Computed values

According to SevenNet-l3i5 (machine-learned potential), a neutral vacant palladium site (4-fold site) in La2P3Pd4 [C2] (vs. pure elements, 36 atoms/cell) has a defect formation energy of 1.07 eV.

At the GW (G0W0 from r2SCAN) level, P substituting for O (site 4 of 8) in Hf3TiO8 [Pm] (1 in 32) shows a computed energy gap between occupied and unoccupied states of 1.295 eV.

According to PET-MAD-S 1.6 (machine-learned potential), Cl2F2Fr2Hg [I4/mmm] has a volume of 28.4 Å^3/atom.

At the HSE06 level, Ag2BaIn4Rh [R-3m] (remark: doubtful: it includes the strain energy of another functional's geometry) shows a formation enthalpy of -0.34 eV atom⁻¹.

At the r2SCAN level, the (10-10) surface of AgGeSc [P-62m] (film thickness 7.9 Å) shows an average nearest-neighbor distance of 2.680 Å, a film thickness (nucleus to nucleus) of 6.177 Å and a shortest interatomic distance of 2.591 Å.

According to HSE06, SrYPt2P2 [P-3m1] has a computed E_gap of 0.00 eV.

According to HSE03, the (11-20) surface of LaMgPd4Sc2 [R-3m] (film thickness 11.4 Å) has a N(E) within ~0.2 eV of EF of 0.586 states/eV per atom.

At the HSE06 level, GaInLa2O6 [C2/m] shows an average distance from In to its 6 nearest neighbors of 2.147 Å and an average distance from Ga to its 6 nearest neighbors of 1.995 Å.

At the LDA level, the (101) surface of IrTa [I4_1/amd] (film thickness 10.6 Å) (remark: doubtful: it includes the strain energy of another functional's geometry) shows a γ_surf of 3.46 J/m^2.

According to SevenNet-l3i5 (machine-learned potential), Ni12Sb3Ti [P4/mmm] has a single-crystal elastic constant C44 of 70.28 GPa and a Poisson's ratio from the Hill-averaged bulk and shear moduli of 0.348.

At the LDA level, a sheet of Sn2S3Se [Cm] (1 layer) (remark: doubtful) shows an electron affinity χ of 5.64 eV.

At the r2SCAN level, the (001) surface of RuTi2 [Cmcm] (film thickness 11.0 Å) shows a γ_surf of 2.38 J/m^2.

At the r2SCAN level, the (010) surface of Ag2BaTe2 [Pnma] (film thickness 9.2 Å) shows an electron affinity χ of 2.87 eV.

According to PBEsol, antimony at the tellurium position in AsNpTe [P4/nmm] (Sb doping level: 25%) has an a of 4.071 Å, a unit cell dimension c of 8.536 Å, a mean dopant–neighbour distance over the 5 closest atoms of 3.077 Å and a lattice volume change on a per-atom basis of -1.019 %.

According to PET-OMat-S (machine-learned potential), Co4Mo3NbSi4 [Pm] has a K0 of 227 GPa.

At the HSE06 level, a (100) film of LaVO3 (about 8 Å thick) (remark: not the ground state) shows a VBM depth below vacuum of 4.39 eV.

At the TASK level, a (100)-cut slab of CaScSe2 (slab thickness ca. 8 Å, Miller indices {110} referred to the underlying cubic lattice) shows a work function φ of 1.99 eV.

According to r2SCAN, In substituting for Si (next to 3 C and 1 Ge) in SnSi3C2Ge2 [P3m1] (1 in 12) has an energy of substitution of -1.11 eV.

According to MACE-MPA-0 (machine-learned potential), Br2Na4O [I4/mmm] has a volume of 22.4 Å^3/atom. Experimentally, it has a volume of 21.77 Å³/atom (diffraction).

According to HSE06, F3O3Rb3W [R3] has a computed largest Eg near the Fermi energy of 6.218 eV and a computed energy gap between occupied and unoccupied states of 6.218 eV.

According to r2SCAN, the (001) surface of CuPt2 [Pnma] (film thickness 4.1 Å) has a work function φ of 5.08 eV.

According to PET-MAD-S 1.6 (machine-learned potential), the (110) surface of Hf3Zn2 [P4/mmm] (4.6 Å film) has a γ_surf of 1.88 J/m^2.

At the HSE06 level, the (100) surface of Si4Ti2V3 [P2_1/c] (film thickness 12.1 Å) shows a N(E) within ~0.2 eV of EF of 0.302 states/eV per atom.

At the optB88-vdW level, AlGa6In3P10 [P1] shows an average electron effective mass of 0.09 m0.

According to OFR2, AlLa3S6 [R3] (remark: doubtful) has a directional harmonic mean hole mass ⟨1/mh*⟩⁻¹ of 0.897 m0.

According to HSE06, a (10-10) film of Cs2LaAgI6 (about 7 Å thick) has a computed smallest direct gap of 3.629 eV.

At the r2SCAN level, a neutral vacant carbon site (next to 2 Hf and 4 Ti) in C2HfTi3 [P-3m1] (36-atom supercell) shows an average nearest-neighbor outward relaxation at the defect site of 0.056 Å and a maximum host-atom displacement of 0.108 Å.

According to r2SCAN+D3(BJ), a neutral vacant indium site (next to 1 Ga, 1 S and 2 Se) in GaIn3S2Se2 [Cm] (24-atom supercell) has an average nearest-neighbor outward relaxation at the defect site of 0.224 Å and a maximum host-atom displacement of 0.727 Å.

At the PBEsol level, the (010) surface of N6TaTi2Zr3 [C2/m] (film thickness 14.0 Å) shows a work function φ of 3.01 eV.

At the PBEsol+D3 level, carbon at the nitrogen position in Cl11N3P4 [R3] (substitution level 1/6) (remark: doubtful: it includes the strain energy of another functional's geometry) shows an energy of substitution of 4.09 eV.

According to r2SCAN, CaN2Si [I-42d] has a volume of 12.0 Å^3/atom. Experiment gives CaN2Si (Pbca) a volume of 12.11 Å³/atom (150 K, diffraction).

According to r2SCAN+SOC, the (11-20) surface of BaCu2Rh [R3m] (film thickness 8.6 Å) (remark: doubtful: it includes the strain energy of another functional's geometry) has a γ_surf of 1.00 J/m^2.